C8H2Cl5N (P21/m): calculated and measured properties

Volume. Calculations give 15.59 Å³/atom with r²SCAN+rVV10. Measurements give 16.51 Å³/atom (299 K, diffraction).